Calculated properties

compound & symmetry & case & functional & remark & result & experimental value \\
\hline
LiSbS$_2$ & I4$_1$/amd & at 4 GPa & DFT-LDA & doubtful: it includes the strain energy of another functional's geometry & enthalpy difference with respect to the Pmmm structure -329.1 meV atom⁻¹ & - \\
TiWCo$_6$ & P4/mmm & - & GGA-PBE & doubtful & DOS near E$_F$ (about ±0.2 eV) 0.973 states/eV per atom & - \\
SrPd2AsP & I4mm & - & GGA-PBEsol & - & enthalpy of formation -0.8 eV atom⁻¹ & - \\
GeTe & P6$_3$/mmc & - & r2SCAN+rVV10 & - & DOS at E$_F$ 0.136 states/eV per atom & - \\
NaInCl$_4$ & C2/m & - & PBE+D3(BJ) & - & enthalpy of formation -1.5 eV atom⁻¹ & - \\
ordered Sn$_{0.75}$Ge$_{0.25}$ & C2/c & - & GGA-PBEsol & - & DOS near E$_F$ (about ±0.2 eV) 0.502 states/eV per atom & - \\
ordered Ge$_{0.75}$Si$_{0.25}$O$_2$ & Cmmm & +1.5% biaxial strain in the (100) plane, other dimensions held & rigid-ion Morse (force field) & - & strain energy 8.904 meV atom⁻¹; mean biaxial stress (tension positive) 10.02 GPa & - \\
SnSiO4 & P2 & - & GGA-PBE & - & calculated band-gap energy 2.7 eV & - \\
Pb$_2$AlSbO$_6$ & P4/mmm & - & HSE06@PBE & - & calculated smallest valence-to-conduction band gap at the same k-point 2.227 eV & - \\
Nb$_2$S$_5$ & P2/m & at 4 GPa & PET-OMat-S (machine-learned potential) & - & enthalpy difference with respect to the I4/mmm structure -384.9 meV atom⁻¹ & - \\
CuSnO2 & - & sheet & revPBE & doubtful & DOS near E$_F$ (about ±0.2 eV) 0.251 states/eV per atom & - \\
Ba$_2$AgAuBi$_2$ & P$\bar{6}$m2 & -3% uniaxial strain along [0001] & r²SCAN & without LO-TO splitting & highest Γ-point phonon frequency 123 cm-1 & - \\
In$_3$Al$_2$GaP$_3$As$_3$ & Cm & -1% uniaxial strain along [001] & GGA-PBE & - & calculated band-gap energy 0.8 eV & - \\
ordered ZnS$_{0.75}$Se$_{0.25}$ & Pm & - & rSCAN & doubtful: it includes the strain energy of another functional's geometry & enthalpy of formation -1.0 eV atom⁻¹ & - \\
ordered LiTa$_{0.5}$Nb$_{0.5}$O$_3$ & R3 & at 6 GPa & GGA-PBE & - & volume 10 Å³ per atom & - \\
C15 LuRh$_2$ & - & - & GGA-PBE & - & volume 17 Å³ per atom & volume 16.99 Å³/atom (diffraction) \\
MgAg & Pm$\bar{3}$m & on the lattice of YAg & DFT-LDA & - & DOS near E$_F$ (about ±0.2 eV) 0.323 states/eV per atom; avg. Fermi velocity v$_F$ 12.83 10⁵ m/s & - \\
fluorite-type AuAl$_2$ & - & -0.75% uniaxial strain along [001] & PET-OMat-S (machine-learned potential) & - & strain energy -0.021 meV atom⁻¹; σ (uniaxial, tension positive) 0.032 GPa & - \\
half-Heusler ZrCoBi & - & - & r2SCAN0 & - & calculated band-gap energy 2.1 eV & - \\
Ti8C5 & R-3m & +1.5% uniaxial strain along [0001] & GGA-PBEsol & - & calculated band-gap energy 0.0 eV & - \\
ordered InGa$_{0.5}$Al$_{0.5}$O$_3$ & Cm & +2% biaxial strain in the (001) plane, other dimensions held & LAK & - & calculated smallest valence-to-conduction band gap at the same k-point 2.258 eV & - \\
dhcp Al & - & +1% biaxial strain in the (0001) plane & revPBE & - & volume 17 Å³ per atom & unstrained Al (Fm-3m): volume 16.60 Å³/atom (diffraction) \\
WSnGe2O8 & P2/m & - & GGA-PBEsol & - & DOS near E$_F$ (about ±0.4 eV) 0.214 states/eV per atom & - \\
BaHg$_2$SnSe$_4$ & I222 & - & PET-OMat-S (machine-learned potential) & - & enthalpy of formation -0.7 eV atom⁻¹ & - \\
Tl$_2$Y$_2$S$_3$O & Pm & +2% biaxial strain in the (001) plane & GGA-PBE & doubtful & electron effective mass m* 0.70 m_0 & - \\
Ti$_2$Se & P$\bar{3}$m1 & - & GGA-PBEsol & - & density 5.631 g/cm^3; ⟨d$_{NN}$⟩ 2.570 angstrom; unit-cell edge length a 3.278 angstrom; length of lattice vector c 5.536 angstrom; average Se-site bond length (6 nearest neighbors) 2.570 angstrom & - \\
HgInSnO$_4$ & Pmc2$_1$ & - & GGA-PBEsol & - & volume 14 Å³ per atom & - \\
YLu2ScO6 & R3 & -0.5% biaxial strain in the (11-20) plane & GGA-PBEsol & doubtful & m$_h$* (harmonic average over directions) 1.206 m_0 & - \\
GeSc$_2$Se$_2$Te$_2$ & I$\bar{4}$m2 & +2% biaxial strain in the (001) plane, other dimensions held & r²SCAN & - & m$_h$* (harmonic average over directions) 0.267 m_0; strain energy 8.911 meV atom⁻¹; mean biaxial stress (tension positive) 2.651 GPa & - \\
BaCu & P6$_3$/mmc & - & revPBE & - & DOS near E$_F$ (about ±0.2 eV) 0.618 states/eV per atom & - \\
WRe$_3$Te$_8$ & Imm2 & - & rev-vdW-DF2 & - & enthalpy of formation 0.1 eV atom⁻¹ & - \\
ordered ZnS$_{0.5}$Se$_{0.5}$ & P$\bar{4}$m2 & -1.2% uniaxial strain along [001] & PBE0@PBE & - & calculated smallest valence-to-conduction band gap at the same k-point 3.292 eV & - \\